| Compound | Symmetry | Case | observed | Theory | Result |
|---|---|---|---|---|---|
| Fe3Co6Ni2Pd4 | P1 | - | - | PET-OMat-S (machine-learned potential) | formation enthalpy 0.07 eV/atom |
| Rh2CuAl4 | I4/mmm | - | - | PBEsol | calculated energy gap 0.00 eV |
| C12H18Cd2Cl4N6S2 | P-1 | - | - | PET-OMAD-S+D3(BJ) (machine-learned potential) | formation enthalpy -0.27 eV/atom |
| Co3Ge2 | P4/mmm | - | - | r²SCAN | maximum atom-resolved spin moment 2.076 Bohr magnetons |
| MnAsS4 | C2/m | spins parallel | - | LDA | V/N 17.7 Å³ per atom |
| BaCaPb | Pnma | - | - | LAK | calculated lowest direct bandgap 0.393 eV |
| Ga2As2Se3Te3 | P2/m | -1% uniaxial strain along [010] | - | r²SCAN | strain averaged over the two transverse directions 0.539 % |
| Sr2CaMgCl8 | Immm | - | - | HSEsol | calculated energy gap 5.97 eV |
| MgAl2PbO6 | R3 | - | - | MACE-MPA-0 (machine-learned potential) | V/N 10.4 Å³ per atom |
| MoRu6 | C2/m | -1.6% isotropic strain within the (001) plane | - | PBEsol | V/N 13.4 Å³ per atom |
| ZrTi4Se10 | P-3m1 | - | - | r²SCAN+rVV10 | N(E) within ~0.4 eV of E_F 0.288 states/eV per atom |
| Co2Sn3 | C2/m | - | - | PET-OMat-S (machine-learned potential) | compression modulus 88 GPa |
| BeZn3Se4 | P-43m | - | - | HSE06+BSE | BSE refractive index at 589 nm 2.842 |
| Bi2Te3 | P-3m1 | +2% (0001) biaxial strain, out-of-plane dimension fixed | unstrained Bi2Te3 (R-3m): smallest direct gap = 0.18 eV | r²SCAN+D3(BJ) | calculated lowest direct bandgap 0.830 eV |
| Rh3NiAl6 | Amm2 | - | - | PBEsol | N(E) within ~0.2 eV of E_F 0.447 states/eV per atom |
| UOS | P4/nmm | - | - | r²SCAN | magnetization M 0.67 μB per atom |
| MoPd | Pmma | +4.5% biaxial strain in the (100) plane | - | PBEsol | V/N 15.6 Å³ per atom |
| Mn2RuGaN | P4/mmm | - | - | HSE06 | calculated energy gap 0.00 eV |
| orthorhombic inverse perovskite Ca3SiO | Pnma | - | band gap = 0.87 eV (powder, diffuse reflectance) | LC-ωPBE | calculated energy gap 4.65 eV |
| ZrSnSe2S2 | P-4 | +0.8% isotropic strain within the (110) plane | - | PBEsol | strain-induced change in total energy 0.186 meV atom⁻¹; average in-plane stress (σ_xx + σ_yy)/2 (tensile > 0) 0.230 GPa |
| SrMg5 | P6/mmm | - | - | PBEsol | a-axis length 6.154 Å; c 5.000 Å; mass per unit volume 2.118 g/cm³; average nearest-neighbor distance 3.148 Å |
| Sn4Pb2STe5 | P3m1 | - | - | HSE06 | calculated lowest direct bandgap 0.502 eV |
| SrAu2S2 | P-3m1 | - | - | MS0 | formation enthalpy -0.68 eV/atom |
| Ba2Au2Zn | C2/m | -1.6% isotropic strain within the (001) plane | - | HSE03 | N(E) within ~0.2 eV of E_F 0.610 states/eV per atom |